Computed values

PBEsol predicts that rock-salt CaO has a length of lattice vector a of 4.768 Å, a ρ of 3.436 g cm⁻³ and a mean nearest-neighbour (NN) spacing of 2.384 Å. When it is measured, a = 4.811 Å (rock salt, single crystal, 297 K, X-ray diffraction) and the density is 3.3 g/cm³ (298 K).
LDA gives Sn2Si in #141 an electronic density of states near the Fermi level (within about 0.4 eV) of 0.421 states/eV per atom and an alloy formation energy referenced to the I41/amd phases of tin and silicon of 91.97 meV/atom.
rigid-ion Morse (force field) predicts that rutile GeO2 (-0.5% biaxial strain in the (001) plane) has an atomic volume of 9 A^3/atom. Measurements on unstrained GeO2 (P42/mnm) find a volume of 9.22 Å³/atom (diffraction).
PET-OMAD-S (machine-learned potential) predicts that InZrN2 in #123 has a compression modulus of 193 GPa.
PBEsol predicts that BAlN2 in #26 has a me* of 0.69 m_0.
LDA+SOC predicts that Hf2Si in #140 has a computed band gap of 0.0 eV.
PBEsol gives zinc-blende ZnSe in #216 (-0.8% biaxial strain in the (001) plane) a computed band gap of 1.2 eV. Experimentally, unstrained ZnSe (F-43m) has a band gap of 2.8 eV (bulk).
PBE0@PBE gives Li2O in Fm-3m (at 2.5 GPa) a computed band gap of 7.4 eV. In the lab, Li2O (Fm-3m) at ambient pressure shows an optical gap of 6.6 eV (optical absorption).
r2SCAN+D4 gives 9R Li in R-3m (+3.38% shear strain between [11-20] and [0001]) an electronic density of states near the Fermi level (within about 0.2 eV) of 0.457 states/eV per atom, a mean carrier speed at the Fermi energy of 8.525 10⁵ m/s, a strain energy of 0.476 meV/atom and a τ_shear of 0.178 GPa.
PBEsol gives CdFe2V in #225 (remark: doubtful) a heat of formation of 0.3 eV per atom.
LDA predicts that AlSb in F-43m has an atomic volume of 28 A^3/atom. In experiments on it, the volume is 28.86 Å³/atom (diffraction).
GFN1-xTB (tight binding) predicts that BP in P63/mmc (remark: doubtful: it relaxed to a cell whose proportions differ from the given one's by over 8%) has an electronic density of states near the Fermi level (within about 0.2 eV) of 0.455 states/eV per atom, a mean carrier speed at the Fermi energy of 8.796 10⁵ m/s and an energy difference ΔE with respect to the wurtzite phase of 1063 meV/atom.
PBEsol predicts that NiIn2 in I4/mcm has a ρλ figure of merit for c-axis transport of 12.44 10⁻¹⁶ Ω m².
LDA gives Heusler HfPd2Al in Fm-3m an electronic density of states near the Fermi level (within about 0.2 eV) of 0.587 states/eV per atom and a mean carrier speed at the Fermi energy of 4.752 10⁵ m/s.
r2SCAN predicts that bcc Nb (at 6 GPa) has an electronic density of states near the Fermi level (within about 0.2 eV) of 1.411 states/eV per atom and a mean carrier speed at the Fermi energy of 6.023 10⁵ m/s.
LDA predicts that AlB2N2P in #119 (-3.6% uniaxial strain along [100]) has an orientationally averaged effective hole mass (harmonic average) of 0.313 m_0, a strain energy of 17.61 meV/atom and a uniaxial stress (tension positive) of -17.42 GPa.